DFT results

SrMnSb2 (1 0 0) in P4/nmm (4.4 Å film) was studied in HSE (remark: not the ground state; doubtful: it includes the strain energy of another functional's geometry), where its specific surface energy equals 0.53 J m-2.
Within GGA-PBEsol, the V_Se^{0} defect in MgZn2SSe2 in I-4m2 (54-atom cell, from the pure elements) is found to have a formation energy of 3.64 eV.
Within r²SCAN, Al substituting for Sn in Zr5SnGe2 in Fmmm (1 in 4) is found to have a unit-cell parameter a of 10.19 Å, a b lattice parameter of 10.19 Å, a unit-cell parameter c of 12.73 Å, a ⟨d_NN⟩ (dopant site, 10-fold coordination) of 3.004 Å and a ΔV/V (per-atom volumes) of -0.565 %.
A neutral Nb vacancy (next to 8 Nb) in Ta7Nb9 in Pm-3m (32-atom cell, Nb-rich) was studied in PET-OMAD-S (machine-learned potential), where its formation energy equals 2.60 eV.
The Mn_Cu defect in Ti3Cu2O in P4132 (1 in 8) was studied in r²SCAN, where its unit-cell parameter a equals 6.723 Å, its ⟨d_NN⟩ (dopant site, 12-fold coordination) equals 2.730 Å and its ΔV/V (per-atom volumes) equals 1.499 %.
The (100) surface of WMoCr in P4/nmm (7.6 Å film) was studied in mBEEF, where its E_vac − E_F equals 3.96 eV.
Within r²SCAN, the Ge_Co^{0} defect (site 2 of 2) in clinopyroxene cobalt metagermanate (40-atom cell) is found to have a total spin magnetic moment of the cell of 21 μ_B and a largest local magnetic moment (spin contribution) of 2.645 μ_B.
Ca2Pd6Ga in C2/m was studied in r2SCAN+D3(BJ)-ATM, where its heat of formation equals -0.67 eV/atom.
BaSr2AlO in Pmmm was studied in GGA-PBEsol, where its near-Fermi-level density of states (DOS, window half-width ≈ 0.4 eV) equals 0.676 states/eV per atom.
Within r²SCAN, the (010) surface of FeRhS4 in P21/c (8.2 Å film) is found to have a near-Fermi-level density of states (DOS, window half-width ≈ 0.2 eV) of 0.479 states/eV per atom.
Ni6Co3Cu2Al in Immm was studied in MACE-MPA-0 (machine-learned potential), where its heat of formation equals -0.07 eV/atom.
Within BEEF-vdW, LaCuIn3 in Fmm2 is found to have a calculated E_gap of 0.00 eV.
MgZnGa (11-20) in P-6m2 (8.7 Å film) was studied in PBEsol+D3(BJ) (remark: doubtful: it includes the strain energy of another functional's geometry), where its specific surface energy equals 1.36 J m-2.
Within r²SCAN, a neutral C vacancy (site 3 of 3) in GeSi4C5 in C2 (40-atom cell) is found to have a largest displacement magnitude among host-lattice atoms of 0.446 Å.
Within GGA-PBEsol, GaAl2As2Sb in Imm2 is found to have a cell volume per atom of 24.8 A^3/atom.
The Sr_La defect in La2Ag3CuAl4 in C222 (1 in 6) was studied in r²SCAN, where its substitution energy equals 0.67 eV.
The Ga_Si defect (site 7 of 8) in Si8Ge5Sn3 in Cm (1 in 16) was studied in r²SCAN, where its unit-cell parameter a equals 17.73 Å, its b lattice parameter equals 3.980 Å, its unit-cell parameter c equals 13.51 Å, its ⟨d_NN⟩ (dopant site, 4-fold coordination) equals 2.525 Å and its ΔV/V (per-atom volumes) equals 0.130 %.
A sheet of CrSeBr in P3m1 (3 layers) was studied in HSE, where its largest local magnetic moment (spin contribution) equals 3.223 μ_B.
Within r²SCAN, Nb5BGe3 in P63/mcm is found to have a near-Fermi-level density of states (DOS, window half-width ≈ 0.4 eV) of 0.462 states/eV per atom.
Within SevenNet-l3i5+D3(BJ) (machine-learned potential), the V_As^{0} defect (site 1 of 4) in In4GaAs4Sb in Cm (30-atom cell, from the pure elements) is found to have a formation energy of 1.71 eV.
Within GGA-PBEsol, Ti4Ta4W3 (1 1 0) in C2/m (13.4 Å film) is found to have a specific surface energy of 2.74 J m-2.
Within HSE, Nb5W4Mo (1 1 0) in P4/mmm (9.1 Å film) is found to have an E_vac − E_F of 4.71 eV.
Within HSE, Bi3O4Cl in P4/mmm is found to have a cell volume per atom of 17.5 A^3/atom. In the lab, Bi3O4Cl (C2/c) shows a volume of 18.66 Å³/atom (293 K, diffraction).
Within HSE, CaPSe3 in P21/c is found to have a calculated E_gap of 3.05 eV.
The (1 0 0) surface plane of Li2SnO3 (lithium stannate) in Cmc21 (5.0 Å film) was studied in GGA-PBEsol, where its specific surface energy equals 0.60 J m-2.
Within r²SCAN, Ti2RuAu (1 1 0) in P4/mmm (10.7 Å film) is found to have a specific surface energy of 1.82 J m-2.
Within SevenNet-l3i5 (machine-learned potential), Al5N2PSbAs in Cm is found to have a compression modulus of 68 GPa.
Within PBEsol+D3, BaSrPo2 in P4/mmm is found to have a Debye characteristic temperature from elastic data of 165.4 K.
NbS2 (niobium disulfide) in Cmcm was studied in rev-vdW-DF2, where its cell volume per atom equals 18.8 A^3/atom.
Sn substituting for Al (next to 6 Al, 1 Pt and 7 Rh) in Rh5PtAl6 in C2/m (1 in 18) was studied in HSE (remark: doubtful: it includes the strain energy of another functional's geometry), where its substitution energy equals 2.09 eV.
Within HSE03+SOC, MgLaAgIn (1 1 0) in F-43m (12.9 Å film) is found to have a calculated E_gap of 0.00 eV.
Within HSE, Al4Ti3O12 in R-3 is found to have a calculated E_gap of 4.27 eV.